Simulation summary

Q: What does r2SCAN give for RbPbIBr2 (space group Cmc21) (remark: doubtful)?
A: The hole effective mass (harmonic mean over directions) is 0.792 mₑ.

Task: estimate the LDA result for C$_{18}$H$_8$N$_4$O$_2$ (space group No. 12).
Answer: volume per atom 9.0 Å³/atom
In the lab, it shows a volume of 10.04 Å³/atom (296 K, diffraction).

Task: estimate the r²SCAN-L result for MgLuCu$_2$ (space group No. 38) (remark: doubtful: it includes the strain energy of another functional's geometry).
Answer: formation energy -0.16 eV/atom

Q: What does r2SCAN give for InAlAsSb (space group Pmc21)?
A: The G$_{VRH}$ is 30.47 GPa, the aggregate Young's modulus Y (VRH) is 77.52 GPa, the Poisson's ratio (Hill) is 0.272, the hardness (Vickers, empirical estimate) is 4.601 GPa and the speed of sound (longitudinal, polycrystalline) is 4.455 km s⁻¹.